- CN7Ti8 [Cmmm, orthorhombic], +1% isotropic strain within the (001) plane: DFT-PBEsol average DOS within approximately ±0.4 eV of the Fermi level 0.396 states/eV per atom
- Ga3Li [Pm-3m, cubic]: DFT-PBEsol minimum optical phonon frequency ω_min at the Γ point (imaginary modes negative) 95.16 cm⁻¹
- CHf3N [R3m, rhombohedral]: PET-OMAD-S (machine-learned potential) average volume per atom 14 Å³ per atom
- As3In6P2Sb [P31m, trigonal], ε_[0001] = -1%, uniaxial: DFT-PBE (remark: doubtful: the gap is so narrow that the bands may be crossed or inverted) calculated smallest direct gap 0.059 eV
- Fe4Mn [R-3m, rhombohedral]: DFT-PBE (remark: doubtful) formation energy 0.3 eV atom⁻¹
- C7GeSi6Sn2 [P3m1, trigonal], +2.4% isotropic strain within the (0001) plane: DFT (LDA) average volume per atom 13 Å³ per atom
- La2ScAlO6 [P4/mmm], at 6 GPa: DFT-PBEsol unit-cell edge length a 3.889 Å, unit cell dimension c 7.650 Å, ρ 6.399 g/cm³, average nearest-neighbor distance ⟨dNN⟩ 2.049 Å, shortest Al–X distance (X in the first shell) 1.798 Å, longest Al bond length in the first coordination shell 1.944 Å
- ordered SrHf0.5Ti0.5O3 [Amm2, orthorhombic]: DFT-PBEsol average volume per atom 13 Å³ per atom
- Bi4Sb2Te9 [C2/m, monoclinic]: PBE+D3(BJ) unit-cell edge length a 22.60 Å, lattice parameter b 4.346 Å, unit cell dimension c 11.25 Å, ρ 7.479 g/cm³, average nearest-neighbor distance ⟨dNN⟩ 3.065 Å, β angle of the conventional unit cell 116.5 deg
- TiNb5N6 [Cmmm]: DFT-PBEsol (remark: doubtful: it includes the strain energy of another functional's geometry) formation energy -1.3 eV atom⁻¹
- LaNO2Zr [Pmma, orthorhombic]: rSCAN calculated smallest direct gap 1.738 eV [measured: LaNO2Zr (Pnma): band gap 2.8 eV]
- Pb3HgSe4 [R-3m]: DFT (LDA) (remark: doubtful: it includes the strain energy of another functional's geometry) formation energy -0.4 eV atom⁻¹
- PdRuSi2 [P21/m, monoclinic]: PET-OMat-S (machine-learned potential) average volume per atom 14 Å³ per atom
- C6HfMo3W2 [P3m1, trigonal]: MACE-MPA-0 (machine-learned potential) minimum optical phonon frequency ω_min at the Γ point (imaginary modes negative) 51.46 cm⁻¹
- Mn2NdSi2 [I4/mmm, tetragonal], ε_[001] = +2%, uniaxial: DFT-PBEsol unit-cell edge length a 3.850 Å, unit cell dimension c 10.66 Å, ρ 6.519 g/cm³, average nearest-neighbor distance ⟨dNN⟩ 2.485 Å, shortest Mn–X distance (X in the first shell) 2.350 Å, longest Mn bond length in the first coordination shell 2.350 Å [measured: unstrained Mn2NdSi2 (I4/mmm): a = 4.011, c = 10.552 Å (diffraction)]
- Cd2ZnS3 [P3m1], on the lattice of Cd2ZnSe3: Stillinger-Weber (force field) Voigt–Reuss–Hill shear modulus 35.77 GPa, Young's modulus (Voigt–Reuss–Hill average) 86.24 GPa, elastic stiffness coefficient c11 103.1 GPa, elastic stiffness coefficient c12 26.22 GPa, elastic stiffness coefficient c13 20.36 GPa, elastic stiffness coefficient c33 99.63 GPa
- Cs2RuCl6 [Fm-3m]: BLYP highest spin magnetic moment among all atomic sites 1.476 μ_B
- Zr2N2O [I4/mmm]: MACE-MPA-0 (machine-learned potential) Voigt–Reuss–Hill shear modulus 19.57 GPa, Young's modulus (Voigt–Reuss–Hill average) 55.91 GPa, νH 0.429, polycrystalline longitudinal sound velocity 6.177 km/s, polycrystalline shear wave velocity 2.180 km/s, Debye temperature from elastic wave velocities 280.1 K
- AsBiO4Y4 [C2/m, monoclinic], uniaxially strained by -4.5% along [010], zero transverse strain: DFT-PBEsol average nearest-neighbor distance ⟨dNN⟩ 2.402 Å, shortest As–X distance (X in the first shell) 3.292 Å, longest As bond length in the first coordination shell 3.825 Å
- Al2As2GaP [P3m1, trigonal], ε_[0001] = +1.5%, uniaxial: DFT (LDA) electron effective mass m* 0.07 m_0
- CrSi [P63/mmc, hexagonal], alternating spin-up and spin-down (0001) planes: DFT-r2SCAN highest spin magnetic moment among all atomic sites 2.405 μ_B
- As2CdSn [R3m, rhombohedral]: DFT-PBE average DOS within approximately ±0.2 eV of the Fermi level 0.180 states/eV per atom, average vF 3.901 10⁵ m/s
- ordered W0.5Mo0.5OS [P-6m2, hexagonal], +1% isotropic strain within the (0001) plane: DFT-PBE average DOS within approximately ±0.2 eV of the Fermi level 0.126 states/eV per atom
- ordered In0.5Ga0.5S [I222, orthorhombic]: HSE06@PBE calculated smallest direct gap 0.748 eV